First-principles data

GW (G0W0@PBE) run on zinc-blende ZnS (F-43m), +0.8% biaxial strain in the (001) plane finished: theoretical energy band gap = 3.26 eV; vs experiment: unstrained ZnS (zincblende, F-43m): band gap = 3.68 eV (300 K)
DFT (r2SCAN) run on defect chalcopyrite CdGa₂Se₄ (I4̄), -2% isotropic strain within the (001) plane finished: hole conductivity effective mass (directional harmonic mean) = 0.340 m_0, strain-induced change in total energy = 3.254 meV/atom, half-trace of the in-plane stress tensor (compression negative) = -0.929 GPa
DFT (PBE) run on Ga2AlP3 (P3m1), +1% biaxial strain in the (11-20) plane finished: mean atomic volume = 21.2 Å³ per atom
MACE-MPA-0 (machine-learned potential) run on pyrite-type PdS₂ (remark: doubtful: the cell is unstable against strain in DFT) finished: arithmetic mean of the Voigt and Reuss shear moduli = 17.96 GPa, Hill Young's modulus EH = 49.45 GPa, stiffness matrix element C11 = 77.11 GPa, stiffness matrix element C12 = 61.74 GPa, stiffness matrix element C44 = 31.34 GPa, Poisson's ratio (Hill) = 0.377
WC run on chalcopyrite ZnGeP₂ (I4̄2d), uniaxial strain ε = +1.5% along [001] finished: me* = 0.35 m_0
hybrid DFT (HSE06) run on Sn₂BiNbO₆, freestanding sheet finished: E_vac − E_CBM = 2.35 eV
rev-vdW-DF2 run on AuTlAsCl (P3m1), at 1 gigapascals (remark: doubtful) finished: average electron speed at the Fermi level = 3.194 10⁵ m/s
DFT (LDA) run on Ge₂Si (I4̄m2) finished: hole conductivity effective mass (directional harmonic mean) = 0.110 m_0
hybrid DFT (HSE06) run on In₄Se₃S (R3m), at 1 gigapascals finished: theoretical min. direct gap = 0.797 eV
DFT (PBE) run on L10 PtFe (P4/mmm), at 6 gigapascals finished: DOS within ~0.4 eV of EF = 1.039 states/eV per atom, largest on-site spin moment = 2.826 Bohr magnetons; vs experiment: PtFe (P4/mmm): ordered moment = 2.8 μB (for Fe, by neutron diffraction, on a bulk sample)
SevenNet-l3i5 (machine-learned potential) run on Hg₂CdSeTe₂ (I4̄m2) finished: arithmetic mean of the Voigt and Reuss shear moduli = 12.32 GPa, Hill Young's modulus EH = 33.25 GPa, stiffness matrix element C11 = 58.47 GPa, stiffness matrix element C12 = 21.22 GPa, stiffness matrix element C13 = 31.85 GPa, stiffness matrix element C33 = 44.14 GPa
DFT (LDA) run on InBP₂ (P4̄m2), +2% isotropic strain within the (001) plane finished: theoretical energy band gap = 0.27 eV